Calculated properties

| Compound | Symmetry | System | observed | Method | Volume per atom [Å³/atom] |
|---|---|---|---|---|---|
| A15 Mo3Si | Pm-3n | - | volume = 14.64 Å³/atom (diffraction) | DFT (LDA) | 14.2 |
| rhombohedral Bi | R-3m | - | volume = 35.38 Å³/atom (diffraction) | DFT (PBEsol) | 34.4 |
| NaCl-type boron arsenide | - | - | BAs (F-43m): volume = 13.63 Å³/atom (diffraction) | GFN1-xTB (tight binding) | 11.5 |
| rhombohedral AlGaO$_{4}$Zn | R3m | - | - | DFT (PBE) | 10.7 |
| TaVN2 | P3m1 | at 3 GPa | - | DFT (PBE) | 11.8 |
| monoclinic Ge$_{4}$SiSn$_{5}$ | Cm | +1% [010] uniaxial strain | - | DFT (LDA) | 26.9 |
| hexagonal BiRbTe$_{2}$ | P6$_{3}$/mmc | - | - | DFT (PBEsol) | 37.7 |
| cubic Be$_{4}$O$_{7}$Te | F$\bar{4}$3m | 12 GPa | Be4O7Te (F-43m) at ambient pressure: volume = 9.06 Å³/atom (diffraction) | PET-OMat-S (machine-learned potential) | 8.8 |
| trigonal N$_{3}$Ti$_{2}$Zr | P$\bar{3}$m1 | - | - | DFT (PBEsol) | 10.1 |
| face-centered cubic nickel | - | +1.5% (111) biaxial strain | unstrained Ni (Fm-3m): volume = 10.94 Å³/atom (diffraction) | MACE-MPA-0 (machine-learned potential) | 11.1 |
| tetragonal CCo$_{2}$Mn$_{6}$N | P4/mmm | - | - | DFT (PBE) | 11.2 |
| tetragonal CoGa$_{8}$Y$_{2}$ | P4/mmm | -2% [001] uniaxial strain | - | MACE-MPA-0 (machine-learned potential) | 18.1 |
| MgSnAs2 | R3m | - | - | DFT (PBE) | 29.2 |
| hexagonal nickel monosilicide | P6$_{3}$/mmc | initially wurtzite | NiSi (Pnma): volume = 12.09 Å³/atom (diffraction) | MACE-MPA-0 (machine-learned potential) | 15.5 |
| Sr2PbTiO6 | I4/m | - | - | DFT (PBE) | 13.6 |
| monoclinic S$_{3}$SbSc | Cm | 1 GPa | - | PBE+D3(BJ) | 20.1 |
| rhombohedral BeCd$_{4}$Mg$_{2}$Se$_{7}$ | R3m | - | - | DFT (PBEsol) | 26.0 |
| zinc blende magnesium selenide | - | - | - | MACE-MPA-0 (machine-learned potential) | 27.1 |
| monoclinic Li$_{3}$Mn$_{3}$O$_{8}$Sb | C2/m | +1.2% (001) biaxial strain | - | MACE-MPA-0 (machine-learned potential) | 11.4 |
| monoclinic AlLa$_{2}$NiO$_{6}$ | C2/m | - | - | MACE-MPA-0 (machine-learned potential) | 11.6 |
| tetragonal Al$_{4}$BaPbTe$_{8}$ | P422 | +1.5% (001) biaxial strain | - | DFT (PBE) | 35.4 |
| cubic Al$_{2}$CoRu | Fm$\bar{3}$m | 20 GPa | - | PET-OMat-S (machine-learned potential) | 11.6 |
| BiPb2TaO6 | Fm-3m | - | - | SevenNet-0 (machine-learned potential) | 16.0 |
| hexagonal Si$_{3}$Ti$_{3}$V$_{2}$ | P6$_{3}$/mcm | - | - | DFT (PBE) | 14.4 |